Calculated properties

[HSE06] hexagonal NaSrSb [P6₃/mmc]: energy of formation = -0.87 eV per atom
[r2SCAN] Zr8V [I4/mmm], +3% biaxial strain in the (001) plane, other dimensions held: density of states within about 0.2 eV of the Fermi level = 1.547 states/eV per atom, mean in-plane stress, positive in tension = 5.450 GPa
[SevenNet-l3i5+D3(BJ) (machine-learned potential)] Na2H4InO4Cl [P4/nmm]: energy of formation = -1.40 eV per atom
[HSE06] hexagonal Hf₃Co₂Li₃ [P-62m]: density of states within about 0.2 eV of the Fermi level = 0.541 states/eV per atom
[HSE06+D3(BJ)] triclinic C₄H₅N₃Se₅ [P-1]: calculated smallest direct gap = 1.975 eV
[r2SCAN] trigonal Na₃CrI₆ [P-31c]: net moment = 0.30 μB per atom
[PBEsol+SOC] tetragonal VRh₂Ga [I4/mmm]: net moment = 0.10 μB per atom
[rev-vdW-DF2] Nb5Te2 [I4/mmm], +2% biaxial strain in the (001) plane (remark: doubtful): energy relative to the unstrained cell = 11.18 meV/atom
[HSE06+D3] C6H10O6 [C2], at 6 GPa: calculated smallest direct gap = 5.770 eV, hole mass (harmonic mean over directions) = 1.798 m_e
[HSE06+D3] orthorhombic carbon dioxide [Pnma]: bulk modulus = 7 GPa [experiment: CO2 (Pa-3): bulk modulus = 8 GPa (from measured speeds of sound)]
[HSE06] tetragonal KAlSe₂ [I-42d]: calculated smallest direct gap = 3.756 eV
[LDA] MnAl2SnO6 [R3]: net moment = 0.50 μB per atom